Q: What does DFT-r2SCAN give for rhombohedral Mn2Co8Pt10B [R-3m, #166]?
A: The largest local moment is 4.07 Bohr magnetons, the magnetisation μ0M is 1.09 T, the abs((N_↑ − N_↓)/(N_↑ + N_↓)) at EF is 42 % and the energy advantage of parallel spin alignment over the best alternative arrangement is 19 meV per magnetic atom.

Q: What does DFT-r2SCAN give for Ag2O [Ibam]?
A: The volume per atom is 16.5 Å3/atom.
In the lab, Ag2O (Pn-3m) shows a volume of 17.98 Å³/atom (diffraction).

Task: estimate the DFT-r2SCAN result for orthorhombic Tm2BeO4 [Pnma, #62].
Answer: theoretical density 7.90 g/cc and formation energy ΔEcp relative to the most competing phases 35 meV atom⁻¹

Task: estimate the DFT-r2SCAN result for hexagonal MnNi5Ge3 [P6_3/mcm, #193].
Answer: volume per atom 12.0 Å3/atom

Task: estimate the DFT-r2SCAN result for rhombohedral MnNi3Al4 [R-3m, #166].
Answer: formation energy per atom -0.54 eV/atom

Task: estimate the DFT-r2SCAN result for the (010) face of monoclinic BiAsO3 [P2_1/c, #14].
Answer: surface energy σ 0.16 J/m^2

Q: What does r2SCAN+rVV10 give for BaAg2SnS4 [I222]?
A: The magnetization M is 0.00 μB per atom.

Q: What does DFT-PBEsol give for the (0001) face of hexagonal PtCu [P-6m2, #187]?
A: The surface energy σ is 1.72 J/m^2.

Q: What does DFT-r2SCAN give for Pt2Nb11N10 [R3m]?
A: The formation energy per atom is -1.21 eV/atom.

Task: estimate the DFT-r2SCAN result for cubic Laves phase GdAl2.
Answer: theoretical density 5.73 g/cc, formation energy ΔEcp relative to the most competing phases -101 meV atom⁻¹, E_coh per atom 4.31 eV/atom and total DOS at the Fermi energy 0.34 per eV per atom
When GdAl2 (Fd-3m) is measured, the density is 5.689 g/cm³ (X-ray density).

Task: estimate the DFT-r2SCAN result for hexagonal TaNb3N4 [P-6, #174].
Answer: magnetization M 0.00 μB per atom

Task: estimate the DFT-HSE06 result for orthorhombic Al2SiO5 [Pnnm, #58].
Answer: formation energy per atom -3.07 eV/atom
Experimentally, it has a formation enthalpy of -2592 kJ/mol (298 K, NIST-JANAF thermochemical tables).

Q: What does DFT-r2SCAN give for the (10-1) face of monoclinic ZrAsP [C2/m, #12]?
A: The surface energy σ is 0.72 J/m^2.

Q: What does r2SCAN+rVV10 give for SeO2 [P212121]?
A: The B0 is 23 GPa.

Q: What does DFT-r2SCAN give for the (011) surface of YB2C2 [Pbam]?
A: The work function Φ is 3.47 eV.

Task: estimate the DFT-r2SCAN result for the (110) face of tetragonal V3Re4Al [I4/mmm, #139].
Answer: surface energy σ 3.46 J/m^2